Compound; Symmetry; Case; Theory; Remark; Calculated energy gap [eV]; measured
perovskite IrSrO3(100) surface; Pnma, #62; 11.2 Å film; DFT-LDA; -; 0.00; bulk IrSrO3 (Pnma): band gap 0 eV (a metal, no gap)
SnGe5; Cmc21; (110) surface, 12.3 Å film, hydrogen-capped; HISS; -; 1.59; -
tetragonal Mn2GdSi2(100) surface; I4/mmm, #139; 3.9 Å film; GGA-PBEsol; -; 0.00; -
cubic HfCdF6; Fm-3m, #225; -; HSE; -; 8.01; -
orthorhombic Ti2HfC(100) surface; Cmmm, #65; 9.2 Å film; BLYP; -; 0.00; -
monoclinic HgCd2Te3(010) surface; Cc, #9; 20.7 Å film; HISS; -; 1.65; -
rhombohedral LaNaSe2; R-3m, #166; -; r²SCAN; -; 2.53; -
trigonal RuV2(10-10) surface; P-3m1, #164; 10.9 Å film; HSE; -; 0.00; -
Ti2NbTaCo4Si4; Pmm2; -; HSE; -; 0.00; -
cubic AlAuTi(110) surface; F-43m, #216; 6.4 Å film; r²SCAN; -; 0.00; -
orthorhombic KO(110) surface; Cmce, #64; 7.2 Å film; HISS; -; 3.10; -
orthorhombic Ga2CuAgSe4; Amm2, #38; -; B1WC; -; 0.85; -
trigonal BiNiTe; P3m1, #156; -; GGA-PBEsol; -; 0.00; -
trigonal Au6Ca2Sb(10-10) surface; P-3m1, #164; 16.5 Å film; HISS; -; 0.00; -
orthorhombic AlSb; Cmcm, #63; -; HSE; -; 0.00; AlSb (F-43m): band gap 1.58 eV (indirect)
tetragonal Sn2Pd2Y(100) surface; P4/nmm, #129; 4.4 Å film; HSE; -; 0.00; -
hexagonal Al3PdRh2Zr3; P-62m, #189; -; r²SCAN; -; 0.00; -
BaScAuTe3; P21/m; (001) surface, 9.6 Å film; HSEsol; -; 1.38; -
α-VNaO3; C2/c, #15; -; r2SCAN+D3(BJ); -; 3.60; band gap 3.1 eV (powder, 295 K, diffuse reflectance)
tetragonal Y5P4S(110) surface; I4/m, #87; 12.5 Å film; HISS; -; 0.00; -
monoclinic AlScY2O6(010) surface; P2_1/c, #14; 8.3 Å film; HSE; -; 4.85; -
monoclinic VAlO4(001) surface; C2/m, #12; 12.1 Å film; r²SCAN; -; 2.41; -
orthorhombic Au3Pt(110) surface; Pmmm, #47; 9.3 Å film; GGA-PBEsol; -; 0.00; -
hexagonal Y2Mg6Ca; P6/mmm, #191; -; r²SCAN; -; 0.00; -
monoclinic VAgBaTe3; P2_1/m, #11; -; HSE; doubtful; 0.54; -
rhombohedral Sn2Sc3LaSr2O12; R3, #146; -; r²SCAN; -; 4.31; -
IrAl2; P-62m; (10-10) surface, 12.3 Å film; HISS; -; 0.00; -
orthorhombic AcLaBa2O4I2; Amm2, #38; -; DD-RSH-CAM; -; 5.60; -
tetragonal SnSrLi2Se4(100) surface; I-42m, #121; 10.5 Å film; TASK; -; 2.81; -
orthorhombic NiKCsCl5; Imm2, #44; -; HSE; -; 1.77; -
tetragonal CuCaSrSb; I-4m2, #119; -; mTASK; -; 0.63; -
orthorhombic ReLi5N4(010) surface; Pmmn, #59; 6.7 Å film; r²SCAN; -; 2.76; -